crystal  symmetry  functional  result  expt.
Pd5SSn  P4/mmm  DFT (PBEsol)  formation energy from the elements -0.40 eV atom⁻¹  -
Si: silicon with 4 Si added, in charge state +2, structure d6c5be  -  Ours   (PBEsol)  energy relative to the starting structure 1.19 eV  -
calcite-type scandium borate  R-3c  DFT (r2SCAN)  self-trapped hole (STH) binding energy 0.73 eV; self-trapped hole level depth 1.94 eV  -
gallium antimonate  P2/c  DFT (r2SCAN)  shallow-donor binding energy in the hydrogenic effective-mass approximation 24.71 meV; hydrogenic donor radius 23.4 Å; total (electronic + ionic) dielectric constant ε_0 for screening of a point charge 12.4  -
LaRbS2  R-3m  hybrid DFT (HSE06)  theoretical VBM–CBM gap 3.47 eV  LaRbS2 (R-3m): band gap = 3.84 eV (doped, band edge in photoluminescence excitation)
Ca5Bi3  P63/mcm  DFT (r2SCAN)  mass per unit volume 5.27 g/cm3; cohesive energy E_c 3.19 eV atom⁻¹; total DOS at the Fermi energy 0.102 per eV per atom  -
SiO2: α-quartz with 2 H added, in charge state +2, structure 729020  -  Ours   (PBEsol)  energy relative to the starting structure -0.19 eV  -
CdO6TeTh  P312  r²SCAN+rVV10  formation energy from the elements -2.21 eV atom⁻¹  -